{"compound": "orthorhombic Ba₂Al₂Se₅", "space_group": "#61", "method": "r2SCAN+rVV10", "net magnetic moment [μB/atom]": 0.00}
{"compound": "trigonal Li₂SiF₆(0001)", "space_group": "#150", "method": "DFT (r2SCAN)", "surface energy [J/m2]": 0.54}
{"compound": "BaYGe2", "space_group": "C2/m", "method": "DFT (r2SCAN)", "net magnetic moment [μB/atom]": 0.00}
{"compound": "cubic Mn₃Si", "space_group": "#225", "method": "DFT (r2SCAN)", "largest atomic moment [μB]": 3.08, "magnetisation [T]": 0.26, "size of the spin polarisation at Fermi level [%]": 100, "lead of parallel spins over the best other order [meV per magnetic atom]": -124, "measured": "ordered moment 0.19 μB (single crystal, for Mn, single-crystal neutron diffraction)"}
{"compound": "orthorhombic ReRuOsIr", "space_group": "#38", "method": "DFT (r2SCAN)", "formation energy [eV/atom]": -0.17}
{"compound": "Ba5Fe8Ru2As10", "space_group": "I4/m", "system": "no spin", "method": "DFT (r2SCAN)", "formation energy [eV/atom]": -0.50}
{"compound": "monoclinic MnAlZrO₅", "space_group": "#14", "method": "hybrid DFT (HSE06)", "calculated band gap [eV]": 2.63}
{"compound": "orthorhombic CrS", "space_group": "#63", "method": "DFT (r2SCAN)", "remark": "the magnetic order is undecided", "largest atomic moment [μB]": 3.24, "magnetisation [T]": 0.00, "measured": "CrS (monoclinic, C2/c): ordered moment 3.4 μB (for Cr, neutron diffraction)"}
{"compound": "trigonal MnCo₃GaAl", "space_group": "#156", "method": "DFT (r2SCAN)", "gain of a spin spiral over the lowest collinear order [meV per magnetic atom]": 0.0, "twist of the spin spiral [° per nm]": 0, "angle from collinear of the spiral's nearest spins that turn [°]": 0.00, "share of a twist's cost that competing couplings take away [%]": 0.00}
{"compound": "tetragonal NiPd₁₁Tl₄H₃", "space_group": "#123", "method": "DFT (r2SCAN)", "density [g/cm³]": 12.69, "energy above competing phases [meV/atom]": 39, "cohesive energy [eV/atom]": 3.65, "states at Fermi level [per eV per atom]": 0.20}
{"compound": "Rb2MnCl4", "space_group": "I4/mmm", "method": "r2SCAN+U+rVV10", "volume [Å³/atom]": 28.9, "measured": "volume 29.40 Å³/atom (diffraction)"}
{"compound": "scheelite-type ScPO₄", "method": "DFT (r2SCAN)", "calculated least direct gap [eV]": 4.74}
{"compound": "ZrAuTl", "space_group": "P4/nmm", "method": "derived from the RPA on a second structure type (on r2SCAN's orbitals)", "absolute RPA energy difference from the ZrBeSi-type form [meV per atom]": 37}
{"compound": "tetragonal SrMn₂Co₂Al₂Ge₂", "space_group": "#99", "method": "DFT (r2SCAN)", "remark": "the magnetic order is undecided", "net magnetic moment [μB/atom]": 0.00}
{"compound": "orthorhombic VMoC", "space_group": "#31", "method": "DFT (r2SCAN)", "density [g/cm³]": 7.60, "energy above competing phases [meV/atom]": 45, "cohesive energy [eV/atom]": 6.35, "states at Fermi level [per eV per atom]": 0.51}
{"compound": "TcNiSi2", "space_group": "P21", "method": "DFT (r2SCAN)", "bulk modulus [GPa]": 215}
{"compound": "tetragonal Ba₂OSe", "space_group": "#129", "method": "r2SCAN+rVV10", "density [g/cm³]": 5.28, "energy above competing phases [meV/atom]": 29, "cohesive energy [eV/atom]": 5.08}
{"compound": "orthorhombic SrW₅Si₃", "space_group": "#65", "method": "DFT (r2SCAN)", "formation energy [eV/atom]": 0.02}
{"compound": "YFe5CoNi3Si4", "space_group": "Ima2", "method": "DFT (r2SCAN)", "formation energy [eV/atom]": -0.37}
{"compound": "NaBaAlTeO6", "space_group": "F-43m", "system": "(110) surface", "method": "DFT (r2SCAN)", "surface energy [J/m2]": 1.04}
{"compound": "V3Fe2C2", "space_group": "I4/mmm", "method": "DFT (PBEsol)", "density [g/cm³]": 6.94, "energy above competing phases [meV/atom]": 46, "states at Fermi level [per eV per atom]": 0.56}
{"compound": "triclinic K₂TaNb₃O₁₁", "space_group": "#1", "method": "DFT (r2SCAN)", "volume [Å³/atom]": 12.6}
{"compound": "rhombohedral Bi₂Po₂Te", "space_group": "#166", "method": "r2SCAN+rVV10", "shear modulus [GPa]": 19, "Young's modulus [GPa]": 48}
{"compound": "rhombohedral CoRh₃O₆", "space_group": "#166", "method": "r2SCAN+U", "net magnetic moment [μB/atom]": 0.01}